When Ag9Pt in P4/mmm is calculated with GFN1-xTB (tight binding), the min. optical phonon freq. at Γ (imag. as negative) is 25.66 cm-1. We ran HSE06 on La2Rh in R-3m and found that its density of electronic states g(E) within roughly 0.2 eV on either side of the Fermi level is 0.895 states/eV per atom and its mean carrier speed at the Fermi energy is 3.779 10⁵ m/s. When TaNb3C4 in Pm-3m is calculated with r2SCAN-L, the ΔEf is -0.66 eV/atom. We ran r²SCAN on MgCdTe2 in P-4m2 (at 0.5 GPa) and found that its calculated minimum vertical band gap is 2.041 eV. When potassium metatantalate in Pm-3m (-2% uniaxial strain along [111]) is calculated with DD-r2SCANH, the calculated energy band gap is 4.14 eV. In the lab, unstrained KTaO3 (perovskite, Pm-3m) shows a band gap of 3.5 eV (approximate). We ran PBEsol on ScAlN2 in R-3m (at 2.5 GPa) (remark: without LO-TO splitting) and found that its highest phonon wavenumber at q = 0 (without LO–TO splitting) is 690 cm-1. When ScPt2Ga4 in R-3m is calculated with SevenNet-0 (machine-learned potential), the elastic tensor component C44 is 12.09 GPa, the ν (Hill average) is 0.433, the longitudinal acoustic velocity (polycrystalline average) is 3.712 km s⁻¹, the isotropic aggregate VS is 1.275 km s⁻¹ and the elastic Debye temperature θD is 168.0 K. When orthorhombic silicon(IV) sulfide (+3% uniaxial strain along [100], other dimensions held) is calculated with rVV10, the min. optical phonon freq. at Γ (imag. as negative) is 70.63 cm-1. We ran r2SCAN+rVV10 on K2FeGeTe4 in I-42m and found that its maximum site-projected spin moment is 3.500 μB. We ran r2SCAN+D3(BJ) on BSi2As in I-42d (+0.75% biaxial strain in the (001) plane) and found that its energy difference ΔE with respect to the unstrained lattice is 1.322 meV atom⁻¹ and its mean in-plane stress σ∥ (positive = tensile) is 1.746 GPa. When CrRh4 in I4/m (+1% uniaxial strain along [100]) is calculated with WC, the magnetic moment per atom is 0.30 μB per atom. We ran LDA on Cd2HgZn3Se6 in P3m1 (remark: doubtful: the gap is so narrow that the bands may be crossed or inverted) and found that its calculated minimum vertical band gap is 0.053 eV. We ran r²SCAN on KAlS2 in P-4m2 and found that its ΔEf is -1.33 eV/atom. When SrMn2P2 in Fmmm is calculated with MACE-MPA-0 (machine-learned potential), the max. Γ phonon freq. (computed cell) is 328.1 cm-1. We ran rSCAN on Sr4Zr3PbO12 in P-1 (remark: doubtful: it includes the strain energy of another functional's geometry) and found that its ΔEf is -3.23 eV/atom. We ran r²SCAN on C40 moly disilicide and found that its elastic tensor component C33 is 447.7 GPa, its elastic tensor component C44 is 156.2 GPa, its ν (Hill average) is 0.203, its longitudinal acoustic velocity (polycrystalline average) is 8.354 km s⁻¹, its isotropic aggregate VS is 5.099 km s⁻¹ and its elastic Debye temperature θD is 707.3 K. In experiments on MoSi2 (I4/mmm), the Poisson's ratio is 0.15 (single crystal, ultrasonic pulse echo at room temperature) and the Debye temperature is 759 K (single crystal, from elastic constants, from pulse-echo elastic constants at room temperature). We ran PBEsol on GaAlBi2 in R3m and found that its min. optical phonon freq. at Γ (imag. as negative) is 29.64 cm-1. When CaIrAl4Si2 in P4/mmm is calculated with PET-OMAD-S (machine-learned potential), the min. optical phonon freq. at Γ (imag. as negative) is 104.0 cm-1. When Zr3MoRu2 in P4/mmm is calculated with PET-OMAD-S (machine-learned potential), the mean atomic volume is 17.2 Å^3/atom. When ScAgZnAl in F-43m (+2% biaxial strain in the (001) plane) is calculated with r²SCAN (remark: without LO-TO splitting), the highest phonon wavenumber at q = 0 (without LO–TO splitting) is 253 cm-1. We ran non-SCC DFTB (tight binding) on alpha-cristobalite silicon(IV) oxide in P41212 and found that its mean atomic volume is 13.5 Å^3/atom. In the lab, it shows a volume of 14.27 Å³/atom (296 K, diffraction). We ran CAM-B3LYP on AcAgOS in P4/nmm (on the lattice of AcAgOSe) and found that its calculated energy band gap is 4.72 eV. When MgHg4S4Se in R3m (-1.6% biaxial strain in the (0001) plane) is calculated with HSE06, the mean atomic volume is 25.5 Å^3/atom. When CsAgSiF6 in P312 is calculated with PBEsol, the electron band mass is 0.67 mₑ.